First-principles data

compound & symmetry & system & experiment & functional & remark & result \\
\hline
Y16O21N2 & P1 & wavelength: 266, thickness: 1000, diameter: 30, bias: 2, gap: HSE06, bands: semilocal & - & a photodiode's simulation (drift-diffusion, with HSE06's gap and AMSET on r2SCAN's bands) & - & photodiode bandwidth 4.16 GHz; quantum efficiency at 266 nm 98 %; bandwidth-efficiency product 4.08 GHz; saturation current density 1006.9 A/cm² \\
FeMo3S4 & P-1 & - & - & r2SCAN & - & largest atomic moment 3.28 μB; magnetisation 0.00 T; lead of parallel spins over the best other order -24 meV per magnetic atom \\
cubic Nb₆InBi & Pm3̄, cubic & - & - & r2SCAN & the magnetic order is undecided & largest atomic moment 0.06 μB; magnetisation 0.05 T; size of the spin polarisation at Fermi level 9 %; lead of parallel spins over the best other order 0.4 meV per magnetic atom \\
tetragonal Ti₈CN₄ & P4̄m2, tetragonal & - & - & r2SCAN & - & bulk modulus 215 GPa \\
Cs4Sn2Br3Cl9 & Cmm2 & - & - & r2SCAN & - & net moment 0.00 μB per atom \\
cubic BaLaCu₂O₆ & Fm3̄m, cubic & - & - & r2SCAN & - & density 7.08 g/cm³; energy above competing phases 99 meV/atom; cohesive energy 4.94 eV/atom; states at Fermi level 0.25 per eV per atom \\
Ba2ZnTeO6 & Fm-3m & - & - & HSE06 & - & calculated least direct gap 2.76 eV; density 6.94 g/cm³; energy above competing phases -25 meV/atom \\
tetragonal RaTe₃ & P4̄2₁m, tetragonal & temperature: 600, bands: hse06, carriers: holes, doping: 19 & - & strained cells' stresses (r2SCAN+rVV10) & - & longitudinal modulus, as AMSET was given it 52 GPa \\
hexagonal beryllium oxide (BeO) & P6₃mc, hexagonal & - & BeO (adamantine): band gap 10.5 eV (300 K) & an optimally tuned hybrid & - & calculated band gap 11.39 eV \\
rhombohedral Mg₃MoO₆ & R3, rhombohedral & - & - & r2SCAN & - & energy of formation -2.64 eV per atom \\
tetragonal dititanium carbide (Ti₂C) & P4₂/mnm, tetragonal & - & - & r2SCAN, with independent particles & - & film's extinction coefficient k at 365 nm 2.20; film's refractive index n at 365 nm 2.76 \\
monoclinic Au₂SbAsTe₂ & P2₁, monoclinic & - & - & r2SCAN+rVV10 & - & volume 27.3 Å³ per atom \\
cubic K₂PbUO₆ & Fm3̄m, cubic & - & - & HSE06 & - & calculated band gap 3.17 eV \\
rhombohedral TaSi₂P₄ & R3m, rhombohedral & - & - & r2SCAN+D4 & - & volume 19.2 Å³ per atom \\
cubic RuCu₇ & Fm3̄m, cubic & - & - & r2SCAN & - & energy of formation 0.15 eV per atom \\
Cu3AlGeS5 & Cc & - & - & r2SCAN & - & net moment 0.00 μB per atom \\
orthorhombic strontium cyanamide (SrCN₂) & Pnnm, orthorhombic & - & SrCN2 (R-3m): volume 17.12 Å³/atom (293 K, diffraction) & r2SCAN+rVV10 & - & volume 16.1 Å³ per atom \\
Ag4CuI5 & I-4 & - & - & r2SCAN & - & electronic permittivity by r2SCAN 4.97 \\
orthorhombic Mn₂Fe₃Ga₃ & Cmmm, orthorhombic & - & - & r2SCAN & - & calculated band gap 0.00 eV \\
cubic Ba₃Au₂Al₂O₅ & I2₁3, cubic & temperature: 300 & - & r2SCAN & - & lattice thermal conductivity along c at 300 K by the Boltzmann equation in r2SCAN 1.06 W/(m K) \\
ZnBe2Te3 & P3m1 & temperature: 300 & - & Boltzmann equation in PET-MAD, on a structure that the potential relaxed and DFT didn't & - & share of the lattice thermal conductivity that is tunnelling between modes at 300 K by the Boltzmann equation in a learned potential 0.72 %; share of the heat-carrying phonons' scattering that is by four-phonon collisions at 300 K by the Boltzmann equation in a learned potential 11.8 %; free path beyond which half of the heat is carried at 300 K by the Boltzmann equation in a learned potential 249.8 nm; lattice thermal conductivity along a at 300 K by the Boltzmann equation in a learned potential 25.04 W/(m K); lattice thermal conductivity along b at 300 K by the Boltzmann equation in a learned potential 25.04 W/(m K); lattice thermal conductivity along c at 300 K by the Boltzmann equation in a learned potential 16.35 W/(m K) \\
tetragonal Mg₃Cd₅SbN & P4mm, tetragonal & - & - & r2SCAN & - & net moment 0.00 μB per atom \\
rhombohedral Sr₉Pb₃Cu₆Sn₆Sb₂Se₃₂ & R3, rhombohedral & - & - & r2SCAN & - & bulk modulus 39 GPa \\
TlLa2VMo2O12 & P4/nbm & - & - & G0W0@r2SCAN (with r2SCAN's spin-orbit coupling added) & - & calculated least direct gap by G0W0 with spin-orbit coupling 4.56 eV; calculated excess of the least direct gap over the band gap by G0W0 with spin-orbit coupling 0.27 eV \\
triclinic CsCN₃ & P1̄, triclinic & - & - & HSE06 & - & energy of formation -0.15 eV per atom \\
RuOsIr4Zn2Ga4Ge4 & Pnn2 & (103) surface & - & r2SCAN & may be polar & surface energy 1.53 J/m² \\
trigonal barium metaphosphate (BaP₂O₆) & P3̄1m, trigonal & - & - & r2SCAN & - & calculated least direct gap 5.85 eV \\
tetragonal BiSnTe & P4/nmm, tetragonal & - & - & r2SCAN+rVV10 & - & net moment 0.00 μB per atom \\
tetragonal ZnGa₂SiN₄ & I4̄2m, tetragonal & temperature: 300, grain: 20, mass of: Si, mass: 72.6 & - & Boltzmann equation in r2SCAN, with Si's mass set to 72.6 & - & mean lattice thermal conductivity in grains of 20 nm at 300 K by the Boltzmann equation in r2SCAN, with one element's mass changed 10.15 W/(m K) \\
HgZnSeS & I212121 & - & - & r2SCAN & - & net moment 0.00 μB per atom \\
rhombohedral LuHfHO₃ & R3m, rhombohedral & - & - & r2SCAN & - & shear modulus 91 GPa; Young's modulus 238 GPa \\
tetragonal Pd₅Ag₃Au₄(001) & P4̄m2, tetragonal & - & - & r2SCAN & - & surface energy 1.32 J/m² \\